Calculated properties

- Cu6STe5 (space group Pmm2, No. 25), biaxially strained by +1% in the (001) plane: PBE+D3(BJ) lattice constant a 3.299 Å, lattice constant b 3.950 Å, lattice constant c 18.90 Å, density 7.087 g/cm³, mean distance to the nearest neighbour 2.515 Å, shortest distance from Cu to its first shell of neighbours 2.273 Å
- TaNbCo3Cu3 (space group P-6m2, No. 187), biaxially strained by +2.4% in the (11-20) plane: r²SCAN lattice constant a 5.276 Å, lattice constant c 4.303 Å, density 10.51 g/cm³, mean distance to the nearest neighbour 2.502 Å, shortest distance from Co to its first shell of neighbours 2.468 Å, longest distance from Co to its first shell of neighbours 2.738 Å
- ordered Ge0.2Si0.8C (space group Cm, No. 8): GGA-PBE lattice constant a 10.38 Å, lattice constant b 3.129 Å, lattice constant c 7.664 Å, density 3.758 g/cm³, mean distance to the nearest neighbour 1.901 Å, β of the conventional cell 119.5 °
- Ta5NbN3 (space group Cm, No. 8): r²SCAN lattice constant a 5.290 Å, lattice constant b 9.191 Å, lattice constant c 4.944 Å, density 14.36 g/cm³, mean distance to the nearest neighbour 2.149 Å, β of the conventional cell 90.03 °
- Ru3NiGe6 (space group P-4c2, No. 116): GGA-PBE lattice constant a 5.772 Å, lattice constant c 9.235 Å
- ordered Sn1.5Ge0.5SiN4 (space group Pm, No. 6), biaxially strained by +2.4% in the (001) plane: GGA-PBEsol lattice constant a 8.431 Å, lattice constant b 3.253 Å, lattice constant c 8.200 Å, density 5.122 g/cm³, mean distance to the nearest neighbour 1.854 Å, shortest distance from Sn to its first shell of neighbours 2.001 Å
- TiTaTe4 (space group P-3m1, No. 164), uniaxial strain ε = -4.5% along [11-20]: PBE+D3(BJ) lattice constant a 3.652 Å, lattice constant c 13.18 Å, density 8.307 g/cm³, mean distance to the nearest neighbour 2.749 Å, shortest distance from Te to its first shell of neighbours 2.723 Å, longest distance from Te to its first shell of neighbours 2.793 Å
- ScGaO3 (space group R3c), -3% uniaxial strain along [0001]: GGA-PBEsol lattice constant a 5.211 Å, lattice constant c 13.32 Å, density 5.172 g/cm³, mean distance to the nearest neighbour 1.958 Å, shortest distance from Ga to its first shell of neighbours 1.933 Å, longest distance from Ga to its first shell of neighbours 2.083 Å
- Mg5Zn3O8 (space group R3m), +1% biaxial strain in the (0001) plane: GGA-PBE lattice constant a 3.042 Å, lattice constant c 60.07 Å, density 4.611 g/cm³, mean distance to the nearest neighbour 2.148 Å, shortest distance from O to its first shell of neighbours 2.118 Å, longest distance from O to its first shell of neighbours 2.213 Å
- Fe2AsSb (space group Amm2): GGA-PBEsol lattice constant a 4.975 Å, lattice constant b 11.34 Å, lattice constant c 6.377 Å, density 8.539 g/cm³, mean distance to the nearest neighbour 2.417 Å, shortest distance from As to its first shell of neighbours 2.346 Å
- ScMoGa2 (space group Pmm2, No. 25), biaxially strained by -1% in the (001) plane: GGA-PBEsol lattice constant a 2.829 Å, lattice constant b 4.447 Å, lattice constant c 5.270 Å, density 7.021 g/cm³, mean distance to the nearest neighbour 2.752 Å, shortest distance from Ga to its first shell of neighbours 2.704 Å
- TaNbW2 (space group P2/m), -3% uniaxial strain along [010]: GGA-PBE lattice constant a 2.844 Å, lattice constant b 4.433 Å, lattice constant c 5.422 Å, density 15.81 g/cm³, mean distance to the nearest neighbour 2.751 Å, shortest distance from Ta to its first shell of neighbours 2.758 Å
- Sc6InN7 (space group R-3m, No. 166), biaxially strained by +2% in the (0001) plane: GGA-PBEsol lattice constant a 3.252 Å, lattice constant c 53.82 Å, density 4.878 g/cm³, mean distance to the nearest neighbour 2.265 Å, shortest distance from In to its first shell of neighbours 2.320 Å, longest distance from In to its first shell of neighbours 2.320 Å
- Co3Ag3Ga2 (space group Pmmm): GGA-PBE lattice constant a 3.908 Å, lattice constant b 4.010 Å, lattice constant c 7.435 Å, density 9.120 g/cm³, mean distance to the nearest neighbour 2.596 Å
- ordered Sn0.5Ge0.5Sb2Te4, two-dimensional (2D) nanosheet: GGA-PBE lattice constant a 4.307 Å, lattice constant b 7.471 Å, mean distance to the nearest neighbour 2.997 Å, height between the outermost atoms 11.34 Å
- ordered InP0.5As0.5 (space group P-4m2, No. 115): GGA-PBE lattice constant a 4.296 Å, lattice constant c 6.071 Å, density 4.972 g/cm³, mean distance to the nearest neighbour 2.616 Å, shortest distance from P to its first shell of neighbours 2.601 Å, longest distance from P to its first shell of neighbours 2.601 Å
- 2H-AgGaO2: GGA-PBE lattice constant a 3.039 Å, lattice constant c 12.52 Å, density 6.951 g/cm³, mean distance to the nearest neighbour 2.049 Å, shortest distance from Ag to its first shell of neighbours 2.116 Å, longest distance from Ag to its first shell of neighbours 2.116 Å
- Mn3SnC (space group Pm-3m, No. 221), biaxially strained by +2.4% in the (111) plane: GGA-PBEsol lattice constant a 3.880 Å, density 8.414 g/cm³, mean distance to the nearest neighbour 2.093 Å, shortest distance from Mn to its first shell of neighbours 1.940 Å, longest distance from Mn to its first shell of neighbours 1.940 Å, strain normal to the (111) plane -1.920 % [lab value: unstrained Mn3SnC (cubic antiperovskite, Pm-3m): a = 3.996 Å (300 K, neutron powder diffraction)]
- SnZrGe2Si2N8 (space group Pm, No. 6), biaxially strained by +1.5% in the (010) plane: GGA-PBE lattice constant a 8.392 Å, lattice constant b 3.128 Å, lattice constant c 8.431 Å, density 4.520 g/cm³, mean distance to the nearest neighbour 1.842 Å, shortest distance from Sn to its first shell of neighbours 2.002 Å
- ordered Mg0.25Cd0.25Zn0.5O (space group Pmm2, No. 25), biaxially strained by -1% in the (100) plane: DFT-LDA lattice constant a 3.298 Å, lattice constant b 6.530 Å, lattice constant c 4.553 Å, density 5.614 g/cm³, mean distance to the nearest neighbour 1.967 Å, shortest distance from O to its first shell of neighbours 1.936 Å
- B4N3P (space group P-6m2): PBE+D3(BJ) lattice constant a 2.722 Å, lattice constant c 13.33 Å, density 2.256 g/cm³, mean distance to the nearest neighbour 1.571 Å
- Hf5S6Se2Te2 (space group Cm), +2% uniaxial strain along [100]: PBE+D3(BJ) lattice constant a 22.32 Å, lattice constant b 3.663 Å, lattice constant c 9.108 Å, density 6.872 g/cm³, mean distance to the nearest neighbour 2.586 Å, shortest distance from Hf to its first shell of neighbours 2.507 Å
- ordered AlSe0.5S0.5 (space group R3m, No. 160), at 1.5 gigapascals: PBE+D3(BJ) lattice constant a 3.607 Å, lattice constant c 46.71 Å, density 3.123 g/cm³, mean distance to the nearest neighbour 2.369 Å, shortest distance from Se to its first shell of neighbours 2.414 Å, longest distance from Se to its first shell of neighbours 2.414 Å
- ordered Rb0.75Na0.25MgF3 (space group Im-3m, No. 229), biaxially strained by +0.75% in the (111) plane: GGA-PBE lattice constant a 8.203 Å, density 3.638 g/cm³, mean distance to the nearest neighbour 2.216 Å, shortest distance from Na to its first shell of neighbours 2.842 Å, longest distance from Na to its first shell of neighbours 2.876 Å, strain normal to the (111) plane -0.497 %